Simulation summary

1. O4-LiCoO2, spin-unpolarized: r2SCAN+U V/N 8.3 Å^3/atom; vs measured: LiCoO2 (R-3m): volume 8.04 Å³/atom (298 K, diffraction)
2. Cs2TiF6 in P-3m1: r²SCAN εs 7.1
3. LiNb3O8 in P-62m: HSE V/N 10.9 Å^3/atom; vs measured: LiNb3O8 (P21/c): volume 11.39 Å³/atom (diffraction)
4. BiAlO3 in P4mm: r²SCAN V/N 11.8 Å^3/atom
5. CaGeTe2 in Fd-3m: r2SCAN+rVV10 formation energy -0.90 eV/atom
6. RuPd6Pt9P2 in C2/m: r²SCAN formation energy -0.20 eV/atom
7. NaBaAs in P-62m: r²SCAN V/N 30.3 Å^3/atom
8. SeO2 in Pmc21: HSE computed smallest direct band-gap energy Eg,dir 4.91 eV
9. Cs2ZnBrF3 in P4mm: r2SCAN+rVV10 formation energy -2.53 eV/atom
10. NaBF4 in I41/a: a learned potential, harmonic, on a structure that the potential relaxed and DFT didn't wavenumber of the lowest-lying q = 0 optical phonon computed with an ML potential (negative for an unstable mode) 102 cm-1, maximum phonon frequency at Γ from a machine-learned interatomic potential (no NAC) 1133 cm-1, phonon ω_min over cell-doubling q (ML potential, < 0 if imaginary) 36 cm-1, frequency of the most unstable phonon mode with a machine-learned interatomic potential (negative, or 0 if all modes are stable) 0 cm-1, upper limit of the phonon spectrum predicted by an ML potential 1203 cm-1, average vibrational frequency calculated with a machine-learned force field 424 cm-1
11. Li3AuTe2 in R-3c: r²SCAN electronic contribution to the dielectric constant 6.95
12. SrZn2P2 in P-3m1: r²SCAN V/N 20.5 Å^3/atom